Calculations on C12H8N2Te4 in P-1 with MN12-SX yield a computed VBM–CBM gap of 0.00 eV. Calculations on Ti₃C₂N in Immm (at 6 GPa) with PBEsol yield a computed VBM–CBM gap of 0.00 eV. Calculations on γ′-Ni3Al in Pm-3m (+0.8% uniaxial strain along [111]) with r²SCAN yield a computed VBM–CBM gap of 0.00 eV. In the lab, unstrained Ni3Al (Cu3Au type, Pm-3m) shows a band gap of 0 eV (a metal, no gap). With LDA, we obtain for CoCu₂I₄ in Fmm2 (+0.75% biaxial strain in the (001) plane) a computed VBM–CBM gap of 0.18 eV. With HSE06, we obtain for Sn₂Zr₃S₃Se₇ in P3m1 a computed VBM–CBM gap of 1.28 eV. With HSE06, we obtain for SrPb5Se6 in C2/m a computed VBM–CBM gap of 1.41 eV. Calculations on potassium tantalate in Pm3̄m (+2.25% shear strain between [110] and [001]) with HSE06 yield a computed VBM–CBM gap of 3.46 eV. Experiment gives KTaO3 (Pm-3m) a band gap of 3.5 eV (n-type). Calculations on CuF3 in C2/m with rSCAN yield a computed VBM–CBM gap of 1.55 eV. Calculations on Al₂Ta in Fddd with HSE06 yield a computed VBM–CBM gap of 0.00 eV. With HISS, we obtain for FeSnH in Pmma a computed VBM–CBM gap of 0.00 eV. Calculations on ordered YIn₀.₇₅Ga₀.₂₅O₃ in P1̄ with LDA yield a computed VBM–CBM gap of 2.84 eV. With HSE06+D3, we obtain for PNO2F6 in C2/m (-1% biaxial strain in the (001) plane) a computed VBM–CBM gap of 5.74 eV. Calculations on Eu₂H₃I in P3̄m1 with WC yield a computed VBM–CBM gap of 0.00 eV. With AM05, we obtain for Y₄Sb₃Se in Pmm2 a computed VBM–CBM gap of 0.00 eV. With HSE06, we obtain for Zn₃PbSeTe₃ in Amm2 a computed VBM–CBM gap of 1.67 eV. With GW (G₀W₀@r²SCAN), we obtain for ordered Hg₀.₂₅Zn₀.₇₅S in P3m1 (-2% biaxial strain in the (0001) plane) a computed VBM–CBM gap of 1.84 eV. With r²SCAN, we obtain for AlSc₃O in Pm3̄m (+3% biaxial strain in the (111) plane, other dimensions held) a computed VBM–CBM gap of 0.00 eV. Calculations on chalcopyrite copper indium sulfide with HSE03 yield a computed VBM–CBM gap of 1.09 eV. Measurements on it find a band gap of 1.5 eV (optical absorption and thermoreflectance). Calculations on ordered Ba₀.₅Sr₀.₅NiSn in Cm (+0.75% biaxial strain in the (001) plane) with LDA yield a computed VBM–CBM gap of 0.00 eV. Calculations on Ti₆CSe₂ in C2/m (-1.2% biaxial strain in the (001) plane) with rMS-RPBEl yield a computed VBM–CBM gap of 0.00 eV. With MS0, we obtain for Ti₂ZrPbO₇ in P2₁/m a computed VBM–CBM gap of 2.67 eV. Calculations on MgBAsO5 in P3121 with HSE06 yield a computed VBM–CBM gap of 4.66 eV. Calculations on VTl₂SCl₅ in I4mm (+3% biaxial strain in the (001) plane, other dimensions held) with HSE12 yield a computed VBM–CBM gap of 2.52 eV. Calculations on Zn2GaIn in Pmma (on the lattice of Zn2GaAl) with HSE06 yield a computed VBM–CBM gap of 0.00 eV. With LDA, we obtain for ordered SnS₀.₂₅Se₀.₅Te₀.₂₅ in P4/mmm (on the lattice of Ge4SSe2Te) a computed VBM–CBM gap of 0.00 eV. With PBEsol, we obtain for Al₂CoIr₂FeZr₂ in P4̄m2 (+1.5% uniaxial strain along [001]) a computed VBM–CBM gap of 0.00 eV. With r²SCAN-L, we obtain for Zn3Sb2 in C2/m (-2.4% biaxial strain in the (010) plane) a computed VBM–CBM gap of 0.00 eV. With PBEsol, we obtain for Pb3CdSnTe5 in R3m (+1.6% biaxial strain in the (0001) plane, other dimensions held) a computed VBM–CBM gap of 0.39 eV. With SOGGA, we obtain for ordered Hg₀.₄Zn₀.₆Se₀.₈Te₀.₂ in R3m (at 2 GPa) a computed VBM–CBM gap of 0.00 eV. With PBEsol, we obtain for CsBrF6 in R-3m (+1.5% uniaxial strain along [0001]) a computed VBM–CBM gap of 3.87 eV. Calculations on C15 PbAu₂ (-1.5% biaxial strain in the (001) plane, other dimensions held) with LDA yield a computed VBM–CBM gap of 0.00 eV. In the lab, unstrained PbAu2 (Fd-3m) shows a band gap of 0 eV (a metal, no gap). With DD-RSH-CAM, we obtain for C₅₁H₃₃Cl₃O₄S₄ in P1 a computed VBM–CBM gap of 4.97 eV.